Computed values

HSE predicts that InRh2Ru (Fm-3m) has a volume of 15.8 Å³/atom.

GGA-PBEsol gives GaZnHf4 (I422) a volume of 18.9 Å³/atom.

HSE gives Co4NbSc (F-43m) a volume of 12.5 Å³/atom.

r²SCAN predicts that Al5P2AsN2 (I-4m2) has a volume of 16.1 Å³/atom.

PET-OMat-S (machine-learned potential) predicts that α-Si3N4 (+4.5% equibiaxial strain in (11-20)) has a volume of 11.3 Å³/atom. As measured, unstrained Si3N4 (P31c) has a volume of 10.49 Å³/atom (diffraction).

SevenNet-0 (machine-learned potential) predicts that Ga2Rh3Nb (P4/mmm) has a volume of 14.6 Å³/atom.

r²SCAN gives Lu4Te5S (Pm) a volume of 32.3 Å³/atom.

PET-OMat-S (machine-learned potential) predicts that AuNb3Ta (Cmmm) has a volume of 18.1 Å³/atom.